Simulation summary

Compound & Space group & System & Functional & Remark & Result & expt. \\
\hline
CO₂ phase III & - & 6 GPa & HSE06+D3 & - & average volume per atom 11 Å3/atom & CO2 (Pa-3) at ambient pressure: volume = 14.82 Å³/atom (150 K, diffraction) \\
CdHg₃Te₄ & R3m & - & PBEsol & - & modulus of rigidity (Hill average) 13.94 GPa; aggregate Young's modulus Y (VRH) 37.63 GPa; elastic constant C11 64.84 GPa; elastic constant C12 32.73 GPa; elastic constant C13 28.06 GPa; elastic constant C33 68.63 GPa & - \\
NaCrTe₂ & R-3m & keeping the AgCrTe₂ lattice & r2SCAN & - & elastic constant C11 73.65 GPa; elastic constant C12 23.15 GPa; elastic constant C33 159.1 GPa; elastic constant C44 -25.09 GPa; highest spin moment of any atom 3.227 Bohr magnetons & - \\
CH₃Cl₃Sn & Pnma & 2 GPa & HSE06+D3 & - & average volume per atom 17 Å3/atom & CH3Cl3Sn (Pnma) at ambient pressure: volume = 20.38 Å³/atom (293 K, diffraction) \\
InGa3N3Sb & Cm & - & OFR2 & - & density of electronic states g(E) within roughly 0.2 eV on either side of the Fermi level 0.482 states/eV per atom & - \\
CrVF₆ & R-3 & - & PBEsol & - & formation energy per atom -2.7 eV atom⁻¹ & - \\
V₄O₉ & Pnma & +1.5% uniaxial deformation along [010] & r2SCAN & - & lattice constant a 17.38 Å; cell parameter along the b axis 3.675 Å; c 9.419 Å; mass per unit volume 3.840 g/cc; average nearest-neighbour interatomic distance 1.743 Å; shortest bond length from O to its first coordination sphere 1.642 Å & V4O9 (Pnma): a = 17.926, b = 3.631, c = 9.396 Å (diffraction, on the paper's own axes); unstrained V4O9 (orthorhombic, Pnma): density = 3.77 g/cm³ (X-ray density) \\
Zn₂In₃MnS₈ & R-3m & - & HSE06 & - & magnetic moment 0.3 μ_B/atom & - \\
CuV₃O₈ & C2/m & under biaxial strain of +1% in the (010) plane, other dimensions fixed & PBEsol & doubtful: the result may have an error that comes from the set-up or the analysis & magnetic moment 0.0 μ_B/atom & - \\
AgSc₄AlSe₈ & P-42m & +2.4% uniaxial deformation along [100] & OFR2 & - & m_e* 2.18 m0 & - \\
Pd3Al & Pm-3m & - & PET-MAD-S 1.6 (machine-learned potential) & - & polycrystalline P-wave velocity 4.953 km/s; aggregate shear-wave velocity V_S 2.517 km/s; Debye temperature from elastic constants 343.9 K & - \\
ErZrCo₂ & Fm-3m & - & PBEsol+DMFT & - & highest long-lived on-site d-electron moment in the paramagnetic (PM) phase 0.395 Bohr magnetons; max. instantaneous d moment 1.470 Bohr magnetons; quasiparticle mass renormalization 1.659 & - \\
NbOBr₂I & C2 & - & r2SCAN+D3(BJ) & - & hole conductivity effective mass (directional harmonic mean) 2.318 m0 & - \\
Ta₂Nb₂CN & P3m1 & - & r2SCAN & - & density of electronic states g(E) within roughly 0.2 eV on either side of the Fermi level 0.385 states/eV per atom & - \\
SrCaNI & P-3m1 & - & r2SCAN & - & formation energy per atom -1.4 eV atom⁻¹ & - \\
Mn3Fe3Co2Ni2 & P4mm & -2.25% biaxial strain in the (001) plane, other dimensions held & SOGGA & doubtful & density of electronic states g(E) within roughly 0.2 eV on either side of the Fermi level 1.361 states/eV per atom; degree of spin polarisation around E_F 15.09 %; highest spin moment of any atom 2.065 Bohr magnetons & - \\